DFT results

Within HSE06, MnS [#36] is found to have a theoretical band-gap energy of 3.75 eV.
Ba2GaTaO6 [Fm-3m] was studied in HSE06 (remark: doubtful), where its orientationally averaged effective hole mass (harmonic average) equals 1.277 m_e.
Sc2TiB6 [#191] was studied in PBEsol, where its theoretical band-gap energy equals 0.00 eV.
Pb2STe [R-3m] was studied in DD-r2SCANH, where its theoretical band-gap energy equals 0.94 eV.
Within PBEsol, B3 BeSe (under biaxial strain of -2.4% in the (111) plane) (remark: without LO-TO splitting) is found to have a highest-frequency Γ mode without LO–TO splitting of 546 1/cm. In the lab, BeSe (F-43m) shows a highest zone-centre phonon of 501 cm⁻¹ (film, Raman scattering).
Within MS1, La2W4Si3GeC2 [I4mm] is found to have a density of states N(E) averaged over approximately EF ± 0.4 eV of 0.420 states/eV per atom and an alloy formation enthalpy from the P4/mmm parent compounds LaW2Si2C and LaW2Ge2C of -0.342 meV atom⁻¹.
A15 V3Sn [#223] (uniaxial strain ε = -0.5% along [110]) was studied in PET-MAD-S 1.6 (machine-learned potential) (remark: without LO-TO splitting), where its highest-frequency Γ mode without LO–TO splitting equals 264 1/cm.
Within optB88-vdW, CaCd4Se4Te [#8] (remark: doubtful: the cell and its end members may not have kept one structure) is found to have an alloy formation enthalpy from the I4/m parent compounds Ca5Se4Te and Cd5Se4Te of 5.275 meV atom⁻¹.
Ti3ZnAl2 [#65] was studied in HSE06, where its bulk modulus B0 equals 118 GPa.
Within PBEsol, AgZnF3 [Pm-3m] is found to have an atomic volume of 12.7 Å^3/atom. As measured, it has a volume of 11.77 Å³/atom (diffraction).
MnCo [#51] was studied in optB86b-vdW, where its atomic volume equals 10.1 Å^3/atom.
La2Ti2O7 [C2/m] was studied in r2SCAN, where its cell length a equals 7.475 Å, its lattice parameter b equals 9.589 Å, its lattice parameter c equals 5.164 Å, its crystal density equals 4.441 g cm⁻³, its mean nearest-neighbor separation equals 1.926 Å and its interaxial angle β in the conventional cell equals 101.2 °. In the lab, La2Ti2O7 (monoclinic layered perovskite, P21) shows a density of 5.78 g/cm³ (theoretical density from unit cell).